Computed values

## Cu2ZnSiSe2Te2 (No. 42)
HISS results
calculated smallest direct gap: 1.421 eV

## LuCoIrGe2 (No. 119), (001) in-plane biaxial strain of -1.5%
PBEsol results
remark: without LO-TO splitting
top optical phonon: 307 cm⁻¹

## kesterite Cu2ZnGeS4, (110) in-plane biaxial strain of +3%
MACE-MPA-0+D3(BJ) (machine-learned potential) results
volume: 19.0 Å³ per atom

## Au2AgSn2 (P3m1)
PET-OMat-S (machine-learned potential) results
remark: without LO-TO splitting
top optical phonon: 121 cm⁻¹

## Te2Se (No. 186), at 6 GPa
HSE06+D3(BJ) results
volume: 25.0 Å³ per atom

## LiS8 (No. 2), at 6 GPa
HSE06+D3(BJ) results
lowest optical phonon at the zone centre (negative if imaginary): 39.18 cm⁻¹

## YHfAs (P4/nmm)
PET-MAD-S 1.6 (machine-learned potential) results
energy of formation: -1.05 eV per atom

## MgSbTe2Br (C2/m)
PBEsol results
volume: 30.6 Å³ per atom

## Nb4AsP3 (Cm)
PBEsol results
elastic Debye temperature: 523.6 K

## LiYAuTl (No. 216)
r2SCAN results
volume: 20.2 Å³ per atom

## YRuCu (Imma), +1% biaxial strain in the (001) plane
PBEsol results
density of states within about 0.2 eV of the Fermi level: 0.662 states/eV per atom
energy relative to the unstrained cell: 2.010 meV/atom
mean in-plane stress, positive in tension: 1.846 GPa

## TiNbCN (No. 123)
PBEsol results
volume: 10.2 Å³ per atom

## Li3ReO4 (I-42m)
HSE06 results
lattice constant a: 5.017 Å
lattice constant c: 6.925 Å
density: 5.164 g/cm³
mean distance to the nearest neighbour: 1.896 Å
shortest distance from Li to its first shell of neighbours: 1.971 Å
longest distance from Li to its first shell of neighbours: 2.080 Å

## wurtzite MnO
HSE06 results
remark: not the ground state
volume: 13.7 Å³ per atom
experimental value: volume 13.26 Å³/atom (diffraction)

## InAl2GaP2Sb2 (No. 6)
r2SCAN+D3(BJ)+SOC results
calculated band gap: 0.48 eV

## Cs3Bi3Se5S (No. 8)
PBEsol results
energy of formation: -0.78 eV per atom

## YRuSi (No. 187)
PET-OMAD-S (machine-learned potential) results
elastic constant C44: 47.10 GPa
Poisson's ratio (Hill average): 0.354
longitudinal speed of sound in a polycrystal: 5.008 km/s
transverse speed of sound in a polycrystal: 2.382 km/s
elastic Debye temperature: 300.2 K

## In3SbSe2 (No. 71), at 0.5 GPa
LDA results
density of states within about 0.2 eV of the Fermi level: 0.306 states/eV per atom

## Be4Te3O (No. 215)
PBEsol results
volume: 17.3 Å³ per atom

## Li2PtO2 (Immm)
r2SCAN+rVV10 results
calculated band gap: 2.11 eV

## Ni2PdSi2 (P4/mbm)
PBEsol results
remark: without LO-TO splitting
top optical phonon: 423 cm⁻¹

## SrBi2O6 (No. 162), (10-10) in-plane biaxial strain of +4.5%
DD-RSH-CAM+SOC results
calculated smallest direct gap: 4.143 eV

## K3HCl2 (No. 164), +1.5% axial strain along [11-20] at fixed cross-section
r2SCAN results
remark: without LO-TO splitting
top optical phonon: 620 cm⁻¹

## Si7C (No. 25), -1.6% axial strain in the [100] direction
PET-MAD-S 1.6 (machine-learned potential) results
energy relative to the unstrained cell: 1.989 meV/atom
uniaxial stress, positive in tension: -2.371 GPa

## SrGa2O4 (No. 227), in the SrSc2O4 lattice
HSE06 results
calculated smallest direct gap: 3.190 eV

## Sr2CaO2ClBr (No. 107)
PBEsol+D3 results
remark: doubtful
hole mass (harmonic mean over directions): 0.945 m_e

## NaCl-type GaAs
HISS results
density of states within about 0.2 eV of the Fermi level: 0.461 states/eV per atom
mean Fermi velocity: 10.11 10⁵ m/s

## Ta2FeZn3 (No. 166), in the Zr2FeZn3 lattice
PBEsol+DMFT results
largest lasting moment of a d shell in the paramagnet: 1.536 μB
largest instantaneous moment of a d shell: 2.204 μB
mass enhancement of the quasiparticles: 2.335

## Cu2Co2PtMn (No. 123)
PBEsol results
calculated band gap: 0.00 eV

## VCrW (No. 42)
LAK results
calculated band gap: 0.00 eV

## Al3GaN3P (No. 8)
r2SCAN results
remark: doubtful
hole mass (harmonic mean over directions): 0.418 m_e

## SrNiAuZn (No. 160), in the SrNiCuZn lattice
SCAN+rVV10 results
density of states within about 0.2 eV of the Fermi level: 0.394 states/eV per atom
mean Fermi velocity: 5.664 10⁵ m/s